Simulation summary

crystal, symmetry, case, method, remark, result, measured
hexagonal MoP, -, -, r2SCAN meta-GGA, -, V/N 14 Å³/atom, volume = 14.35 Å³/atom (diffraction)
ε-TaN, P-62m, -, RPA@r2SCAN, -, heat of formation -1.3 eV per atom, TaN (phase not stated): formation enthalpy = -252.3 kJ/mol (298 K)
V5Pd, P4/mmm, -, AM05, -, calculated band-gap energy 0.0 eV, -
CaMgSbI, -, "freestanding sheet, two layers, turned 180°, I over Ca", HSE06+D3, -, ionization potential 5.6 eV, -
SrYO2I, I4mm, -, MACE-MPA-0 (machine-learned potential), -, V/N 23 Å³/atom, -
Sr2Fe2BiAsN, Cm, 1 + 1 superlattice, r2SCAN meta-GGA, not the ground state; doubtful, density of states within about 0.4 eV of the Fermi energy 0.683 states/eV per atom; GH 33.20 GPa; VRH Young's modulus 84.26 GPa; highest phonon frequency at q = 0 for the cell used in the calculation 841.3 1/cm; ν (Hill average) 0.269; longitudinal sound speed in the polycrystalline material 3.930 km s⁻¹, -
Ta2CSeTe, -, "sheet, two layers, parallel, Te over C", r2SCAN+rVV10, -, density of states within about 0.2 eV of the Fermi energy 0.187 states/eV per atom, -
CaPt2BiSb, P21/m, -, PET-MAD-S 1.6 (machine-learned potential), -, V/N 24 Å³/atom, -
Hf2CTe, R3m, -, RPA@r2SCAN, -, heat of formation -0.9 eV per atom, -
CaAuZn, Pnma, -, DFT (PBEsol), -, transverse elastic wave velocity in the polycrystal 1.588 km s⁻¹; Debye temperature from elastic constants 194.4 K, -
LuTaS4, P2/m, -, DFT-LDA, doubtful: it includes the strain energy of another functional's geometry, heat of formation -1.4 eV per atom, -
SiGeSe2S2, P1, 1 + 1 superlattice, r2SCAN+D3(BJ), -, effective mass of electrons 0.88 m₀, -
A15 Nb3In, -, -, TM, "doubtful: the average over energy may be far from the value at the Fermi level itself, and can even change the other way", density of states within about 0.4 eV of the Fermi energy 1.321 states/eV per atom, -
SrCdBiH, P4/nmm, -, M08-SO, -, median energy of optical transitions 5.651 eV, -
VPdIr2Pt2, Cm, 2 + 2 superlattice, r2SCAN+SOC, -, density of states within about 0.4 eV of the Fermi energy 1.021 states/eV per atom, -
Fe4Co2SiGe, P-4m2, 1 + 1 superlattice, r2SCAN meta-GGA, -, heat of formation -0.2 eV per atom, -